First-principles data

[BEEF-vdW] La₅AuSn₂(010) in Pbam, #55, 12.8 Å slab: vacuum work function = 2.75 eV
[optB88-vdW] Si₃C₂Ge in P2, #3, substitutional Sn impurity at the Ge site, 1 out of 4: electronic density of states near the Fermi level (within about 0.4 eV) = 0.106 states/eV per atom
[HSE06+D3(BJ)] HfTiSSe3 in Pm, sheet, 2 layers (remark: doubtful): theoretical min. direct gap = 0.713 eV
[LDA] BaZn₃Ga in I4mm, #107: electronic density of states near the Fermi level (within about 0.4 eV) = 0.551 states/eV per atom
[HSE06] RuPdGaAl in Pmmm, #47, substitutional Hg impurity at the Ga site, 1 out of 8: electronic density of states near the Fermi level (within about 0.4 eV) = 0.167 states/eV per atom
[PET-OMAD-S (machine-learned potential)] Ca₃Ag₃As₂Sb in P31m, #157, neutral vacant Ca site, 27-atom cell, chemical potentials of the pure elements: formation enthalpy = 3.17 eV
[r2SCAN+D3(BJ)] PdSnSe₃ in P2₁/m, #11, atomically thin sheet, 2 ML: vacuum work function = 5.24 eV
[PBEsol] Sc₄InBiO in P2₁/m, #11, substitutional Mo impurity at the Sc site (site 1 of 3), 1 out of 16: electronic density of states near the Fermi level (within about 0.4 eV) = 0.798 states/eV per atom, spin polarization near the Fermi level = -0.93 %, net spin magnetic moment per cell = 0.506 μB, largest local magnetic moment (spin contribution) = 0.593 μB
[mTASK] MgTiO₃(001) in P1̄, #2, 10.1 Å slab: valence band maximum below the vacuum level = 7.12 eV
[optB88-vdW] MgSe in P4₂/mnm, #136, substitutional Bi impurity at the Se site, 1 out of 16: theoretical HOMO-LUMO gap = 0.404 eV
[HSE06+D3(BJ)] V₂CS₂ in P3̄m1, #164: electronic density of states near the Fermi level (within about 0.2 eV) = 0.244 states/eV per atom
[LDA] Y₂AgNi₃Ge₄ in C222, #21, substitutional Zn impurity at the Ge site (site 2 of 3), 1 out of 12 (remark: doubtful: it includes the strain energy of another functional's geometry): substitution energy E_sub = 0.53 eV
[LDA] LiScI4 in C2/m, sheet, 4 layers: electron affinity χ = 4.87 eV
[SevenNet-l3i5 (machine-learned potential)] Li₁₀N₃Br in P6̄m2, #187, neutral vacant Li site (12-fold site), 28-atom cell, chemical potentials of the pure elements: formation enthalpy = 2.14 eV
[r2SCAN] MgH₆Cu₃O₆Cl₂ in P3̄m1, #164, neutral Cl self-interstitial, 36-atom supercell: theoretical maximum gap around the Fermi energy = 2.203 eV, theoretical HOMO-LUMO gap = 0.000 eV
[MACE-MPA-0 (machine-learned potential)] Ba₂Sr₇ in P3̄m1, #164: E_form = 0.01 eV per atom
[AM05] PuAl2 in Fd-3m, neutral Al-on-Pu antisite, 24-atom cell (remark: doubtful: the moment doesn't fit the electron count, so bands are partly filled on this k-mesh): theoretical HOMO-LUMO gap = 0.000 eV
[HSE06] orthorhombic BaCu₂Se₂(001), 10.6 Å slab: theoretical min. direct gap = 1.454 eV; vs expt.: BaCu2Se2 (Pnma): optical gap = 1.8 eV (roughly, at room temperature, by optical transmission and diffuse reflectance, on a polycrystal)
[r2SCAN] Mn₆SiGe in P4/mmm, #123 (remark: doubtful: the cells may be in different spin or electronic states, so their differences needn't come from the stated change): net magnetization = 1.78 Bohr magnetons per atom
[r2SCAN+rVV10] AlB2-type CrB₂: net magnetization = 0.63 Bohr magnetons per atom
[HSE06+D3(BJ)] NbWMoS₆ in P3m1, #156, substitutional Ta impurity at the Nb site, 1 out of 4 (remark: doubtful: the cells may differ in a second way, such as a distortion that only some of them made, so their differences needn't come from the stated change): substitution energy E_sub = -0.11 eV
[r2SCAN+SOC] BaPt₄B₄ in I4/m, #87: electronic density of states near the Fermi level (within about 0.2 eV) = 0.201 states/eV per atom
[r2SCAN] NbVC(010) in C2/m, #12, 6.0 Å slab: vacuum work function = 3.35 eV
[r2SCAN] CuAl₂O₄ spinel, substitutional Sc impurity at the Cu site, 1 out of 4: substitution energy E_sub = -7.73 eV